How well do first-principles methods describe BaEu6H2Si3B6O26 (P6mm)?

Volume: measured: 10.87 Å³/atom (293 K, diffraction) | calculated: r2SCAN 10.87 Å³/atom